| Crystal | Space group | System | Functional | Remark | Result | measured |
|---|---|---|---|---|---|---|
| α-BeI2 | - | +1.6% uniaxial strain parallel to [001] | MACE-MPA-0+D3(BJ) (machine-learned potential) | - | volume per atom 32.6 A^3/atom | unstrained BeI2 (Ibam): volume 34.29 Å³/atom (diffraction) |
| W-Ir-Pt compound W2IrPt | Pmm2 | - | PET-MAD-S 1.6 (machine-learned potential) | - | formation energy from the elements -0.30 eV/atom | - |
| ordered Sn0.25Si0.25Ge0.5 | Pm | - | PBEsol | - | near-Fermi-level density of states (DOS, window half-width ≈ 0.4 eV) 0.077 states/eV per atom | - |
| BaTeF6 | Fdd2 | +1% uniaxial strain along [010] | PBEsol | - | strain energy Es 0.136 meV atom⁻¹; longitudinal stress in uniaxial tension (+) or compression (−) 0.606 GPa | - |
| calcium zirconium lead oxide (Ca2ZrPbO6) | P4/mmm | - | PBE | - | C33 269.3 GPa; C44 49.09 GPa; Poisson's ratio (Voigt–Reuss–Hill average) 0.294; polycrystalline P-wave velocity 6.454 km/s; polycrystalline transverse sound velocity 3.486 km/s; Debye temperature ΘD from the average sound velocity 473.3 K | - |
| zirconium hafnium titanium silicide (ZrHfTi2Si4) | Pmmm | - | BLYP | - | near-Fermi-level density of states (DOS, window half-width ≈ 0.2 eV) 0.515 states/eV per atom | - |
| indium gallium aluminum antimonide (InGaAlSb3) | P1 | ordering with P1 symmetry, 62% of pairs unlike | PET-OMAD-S (machine-learned potential) | - | formation energy from the elements -0.09 eV/atom | - |
| Fe3CoB4 | Imm2 | -0.5% uniaxial strain along [100] | revPBE | - | net magnetic moment μ 0.56 μ_B/atom | - |
| iron iridium nickel silicide (Fe3Ir4Ni2Si3) | P-3m1 | - | LDA | - | net magnetic moment μ 0.84 μ_B/atom | - |
| Ni-Ag compound NiAg7 | Cmmm | - | EAM (force field) | - | lowest zone-centre optic mode frequency (negative when imaginary) 60.88 cm^-1 | - |
| LiAsF6 | R-3 | (10-10) biaxial strain, ε = +1% | HSE06@PBE | - | computed energy gap 7.40 eV | - |
| calcium strontium titanium oxide (CaSrTi2O6) | Amm2 | - | PBEsol | - | volume per atom 11.7 A^3/atom | - |
| SnSi2Ge3 | P3m1 | -0.5% uniaxial strain along [0001] | SevenNet-l3i5 (machine-learned potential) | without LO-TO splitting | highest-frequency Γ mode without LO–TO splitting 333 cm^-1 | - |
| calcium nickel silicide (CaNi2Si2) | I4/mmm | - | PBEsol | - | lowest zone-centre optic mode frequency (negative when imaginary) 141.9 cm^-1 | - |
| Li6GeWS8 | P-42m | - | PET-MAD-S 1.6 (machine-learned potential) | - | formation energy from the elements -1.05 eV/atom | - |
| HfZrGe2O8 | C222 | - | PBE | - | Debye temperature ΘD from the average sound velocity 444.3 K | - |
| GaAlPSb | P3m1 | - | MACE-MPA-0 (machine-learned potential) | without LO-TO splitting | highest-frequency Γ mode without LO–TO splitting 407 cm^-1 | - |
| niobium iron silicide (NbFe6Si6) | P6/mmm | - | vdW-DF-cx | - | near-Fermi-level density of states (DOS, window half-width ≈ 0.4 eV) 0.855 states/eV per atom; spin polarization ratio near the Fermi energy -45.66 %; largest on-site spin moment 1.156 μ_B | - |
| Hf-Co compound HfCo3 | R-3m | - | r2SCAN | - | net magnetic moment μ 0.73 μ_B/atom | HfCo3 (C15, Fd-3m): saturation moment per atom 0.09 μB |
| Cd2As3I | C2/c | (001) biaxial strain, ε = +4.5% | PBEsol | - | hole eff. mass (directional harmonic avg.) 0.406 m₀; ⟨σ∥⟩ (tension positive) 3.406 GPa | - |
| wurtzite GaAs | - | - | GW (G0W0@LDA) | - | computed energy gap 0.96 eV | GaAs (F-43m): band gap 1.43 eV (bulk) |
| cadmium zinc indium oxide (CdZnIn4O8) | F-43m | - | PBEsol | - | length of lattice vector a 9.078 Å; theoretical density 6.793 g/cm^3; avg. NN distance rNN 2.128 Å | - |
| InAlO3 | R3c | +0.75% uniaxial strain along [1-100] | PBEsol | - | hole eff. mass (directional harmonic avg.) 2.820 m₀; strain energy Es 0.473 meV atom⁻¹; longitudinal stress in uniaxial tension (+) or compression (−) 2.167 GPa | - |
| tantalum niobium telluride (Ta2NbTe6) | Cm | (100) biaxial strain, ε = +1.5% | rev-vdW-DF2 | - | near-Fermi-level density of states (DOS, window half-width ≈ 0.2 eV) 0.389 states/eV per atom | - |